Simulation summary

spinel HgIn2S4 by r2SCAN → computed band gap 0.93 eV; vs measured: band gap 1.64 eV (300 K, optical transmission)
TlSe-type InGaSe2 (I4/mcm) by r2SCAN+rVV10 → computed band gap 0.00 eV
CuHg2InS4 (Pmn2_1, No. 31) by r2SCAN → computed band gap 0.00 eV
BaBi6O4(PO4)4 (P-1) by r2SCAN → computed band gap 4.09 eV